DFT (PBEsol) predicts that monoclinic Ag₂InGaF₆ (C2/m) has a mean atomic volume of 13.6 Å³ per atom.
CHGNet 0.3.0+D3(BJ) (machine-learned potential) gives CdMgS2 (Pmn21) (-1.2% uniaxial strain along [001]) a mean atomic volume of 23.7 Å³ per atom.
r2SCAN meta-GGA gives HfTaTi2N2 (Pm) a mean atomic volume of 13.3 Å³ per atom.
HSE06 hybrid DFT predicts that tetragonal Al₄SbPBi₂ (I4̄) has a mean atomic volume of 28.0 Å³ per atom.
r2SCAN meta-GGA gives Ag3Zn (Pm-3m) a mean atomic volume of 16.5 Å³ per atom.
HISS predicts that hexagonal Zr₃Ti₃Zn₂Si (P6̄2m) has a mean atomic volume of 18.1 Å³ per atom.
Experimentally, MgS (Fm-3m) has a volume of 17.61 Å³/atom (diffraction). r2SCAN meta-GGA predicts that rhombohedral MgS (R3m) has a mean atomic volume of 22.6 Å³ per atom.
ωB97X predicts that wurtzite MgSe (P63mc) (+2.25% uniaxial strain along [1-100]) has a mean atomic volume of 26.7 Å³ per atom.
mBEEF gives MgSi5 (P-6m2) a mean atomic volume of 14.8 Å³ per atom.
DFT (PBEsol) predicts that monoclinic BaCa₂I₅Br (Cm) has a mean atomic volume of 42.3 Å³ per atom.
DFT (PBEsol) gives cubic ScWV₄ (F4̄3m) a mean atomic volume of 14.7 Å³ per atom.
PET-OMAD-S (machine-learned potential) gives cubic ZrNbV₄ (F4̄3m) (under uniaxial strain of +0.5% in the [111] direction) a mean atomic volume of 15.3 Å³ per atom.
HISS+SOC gives ilmenite-type CaPbO₃ a mean atomic volume of 14.1 Å³ per atom.
r2SCAN meta-GGA gives hexagonal PtAuAg₂ (P6̄m2) a mean atomic volume of 16.7 Å³ per atom.
DFT (PBEsol) gives trigonal WHfNbO₆ (P312) a mean atomic volume of 11.4 Å³ per atom.
DFT (PBEsol) gives rhombohedral Sc₂InAlN₄ (R3m) a mean atomic volume of 10.8 Å³ per atom.
SOGGA predicts that tetragonal ZrNb (P4/nmm) has a mean atomic volume of 19.7 Å³ per atom.
SG4 gives orthorhombic InAl₃P₂SbAs (Amm2) (at p = 4.5 GPa) a mean atomic volume of 22.7 Å³ per atom.
r2SCAN+SOC predicts that trigonal Pb₇Ge₄Si (P3m1) has a mean atomic volume of 33.0 Å³ per atom.
MS-PBEl gives orthorhombic SrMgAgSn₂ (F222) a mean atomic volume of 26.7 Å³ per atom.
HSE06 hybrid DFT predicts that monoclinic LiS₂ (P2₁/c) has a mean atomic volume of 20.4 Å³ per atom.
When SrO (Fm-3m) is measured, the volume is 14.99 Å³/atom (diffraction). HSE06 hybrid DFT predicts that tetragonal SrO (P4₂/mnm) has a mean atomic volume of 22.6 Å³ per atom.
r2SCAN meta-GGA gives hexagonal Y₃RhGa₃Si₂ (P6̄2m) a mean atomic volume of 19.1 Å³ per atom.
r2SCAN+rVV10 gives trigonal ZrHf₂S₂Se₄ (P3̄m1) a mean atomic volume of 24.4 Å³ per atom.
r2SCAN+SOC predicts that CaHfTiPt2 (I-4m2) has a mean atomic volume of 21.3 Å³ per atom.
DFT (PBEsol) gives monoclinic AuLaO₂ (P2₁/m) a mean atomic volume of 18.9 Å³ per atom.
PET-OMat-S (machine-learned potential) predicts that monoclinic ScInAl₂N₄ (C2/m) ((100)-plane biaxial strain: +0.8%) has a mean atomic volume of 10.5 Å³ per atom.
PET-OMAD-S (machine-learned potential) gives hexagonal LaRh₃Ga₂ (P6/mmm) a mean atomic volume of 17.1 Å³ per atom.
r2SCAN-L predicts that zincblende BeSe ((001)-plane biaxial strain: +3%) has a mean atomic volume of 17.8 Å³ per atom.
DFT (PBEsol) predicts that orthorhombic La₂HfZrGe₂ (Immm) has a mean atomic volume of 24.2 Å³ per atom.
MACE-MPA-0 (machine-learned potential) predicts that CoCu8 (I4/mmm) has a mean atomic volume of 11.9 Å³ per atom.
DFT (PBEsol) gives In4NSbPAs (Cm) a mean atomic volume of 25.0 Å³ per atom.